First-principles data

| compound | symmetry | theory | mean atomic volume [Å³/atom] | measured |
|---|---|---|---|---|
| diyttrium trisulfide (Y2S3) | C2/m, #12 | hybrid DFT (HSE06) | 25.9 | Y2S3 (P21/m): volume 23.57 Å³/atom (293 K, diffraction) |